DFT results

Bi₂NaO₆Ta (R3, rhombohedral), Mo-for-Ta substitution (MoTa), substitution level 1/4 | PBEsol (remark: doubtful: differences from other cells or methods may come from unequal k-meshes, smearings or other settings) | largest on-site spin moment: 0.471 Bohr magnetons
(100)-oriented CuNiO₂ surface (C2/m, monoclinic), 7.2 Å thick | r2SCAN (remark: doubtful) | largest on-site spin moment: 1.559 Bohr magnetons | density of electronic states g(E) within roughly 0.2 eV on either side of the Fermi level: 0.299 states/eV per atom | spin polarization P close to the Fermi level: -32.74 %
MnI2O6 (P21) | LDA (remark: not the ground state) | largest on-site spin moment: 4.377 Bohr magnetons [measured: ordered moment = 4.26 μB (for Mn, 1.6 K, neutron powder diffraction)]
BeCl₃Rb (C2/m, monoclinic), neutral H in an interstitial position (Hᵢ), simulation box of 30 atoms | HSE06 (remark: doubtful) | largest on-site spin moment: 0.774 Bohr magnetons
LiMnO₄ (Cmcm, orthorhombic), neutral Mn vacancy (VMn), simulation box of 48 atoms | r2SCAN | largest on-site spin moment: 0.648 Bohr magnetons
HNiOCl (P63mc), (11-20) surface, 8.3 Å film | HSE06 | largest on-site spin moment: 1.727 Bohr magnetons
(001)-oriented Cl₄Cs₂O₂Pu surface (C2/m, monoclinic), 11.8 Å thick | LDA+U | largest on-site spin moment: 1.714 Bohr magnetons
F₆MoV (R3̄, rhombohedral) | r2SCAN+rVV10 | largest on-site spin moment: 1.921 Bohr magnetons
DyPd2In (Fm-3m), (110) surface, 4.7 Å film | PBEsol+SOC | largest on-site spin moment: 4.425 Bohr magnetons | magnitude of the largest atomic orbital magnetic moment: 2.924 Bohr magnetons
B-O₅Ta₂ (C2/c, monoclinic), Ce-for-Ta substitution (CeTa), substitution level 1/12 | r2SCAN | largest on-site spin moment: 0.170 Bohr magnetons
CdCrIO₆ (P312, trigonal) | HSE06 (remark: not the ground state) | largest on-site spin moment: 2.578 Bohr magnetons
cubic Cl₃CsMn | PBEsol | largest on-site spin moment: 4.334 Bohr magnetons